K2OsTaO6 (Imma, #74)
functional: r2SCAN+rVV10
energy above competing phases: 81 meV/atom

famatinite (Cu3SbS4)
functional: r2SCAN+rVV10
volume: 19.1 Å³ per atom
measured: volume 19.49 Å³/atom (diffraction)

chalcopyrite ZnGeP2 (I-42d, #122)
functional: evGW0 from r2SCAN
least direct gap by evGW0: 2.15 eV
measured: smallest direct gap 2.37 eV (chalcopyrite, 300 K, A transition, pseudodirect material)

Na2LiDyCl6 (R3)
functional: r2SCAN meta-GGA
density: 2.92 g/cm³
energy above competing phases: 5 meV/atom

HfOs2B2 (Fddd, #70)
functional: r2SCAN meta-GGA
energy of formation: -0.34 eV per atom

BaFeON (Cmcm, #63), compare: mixture
functional: BEEF-vdW
formation energy in BEEF-vdW: -1.209 eV per atom
spread of the formation energy over BEEF-vdW's ensemble: 0.242 eV per atom
spread of the energy above the mixture of its competing phases: 35 meV per atom
share of the ensemble in which it lies below the mixture of its competing phases: 0.0 %

TlBiSe2 (R-3m, #166)
functional: HSE06 hybrid DFT
calculated least direct gap: 0.47 eV

KBiTi2O6 (I4mm, #107)
functional: r2SCAN+rVV10
density: 5.82 g/cm³
energy above competing phases: 2 meV/atom
cohesive energy: 5.76 eV/atom
measured: K0.5Bi0.5TiO3 (alloy, tetragonal, P4mm): density 5.77 g/cm³ (ceramic, 298 K, X-ray density, powder XRD Rietveld)

Cs2KRhBr6 (P21/c)
functional: DFT (PBE)
volume: 36.9 Å³ per atom

FeNbTe2 (P3m1)
functional: r2SCAN+rVV10
density: 6.83 g/cm³
energy above competing phases: 109 meV/atom
cohesive energy: 4.48 eV/atom
states at Fermi level: 0.17 per eV per atom

NaLiSe (Pnma, #62)
functional: HSE06 hybrid DFT
energy of formation: -1.29 eV per atom

CN2S2Br2 (P21/m, #11)
functional: r2SCAN+D4
volume: 21.6 Å³ per atom

Sb3AsO6 (P-1, #2)
functional: r2SCAN meta-GGA
volume: 17.8 Å³ per atom

BaY2O4 (Cmcm, #63)
functional: DFT (PBE)
calculated band gap: 2.96 eV

LiAlO2 (I41/amd, #141)
functional: r2SCAN meta-GGA
shear modulus: 143 GPa
Young's modulus: 335 GPa

Na3EuCl6 (R-3, #148)
functional: r2SCAN meta-GGA
volume: 27.3 Å³ per atom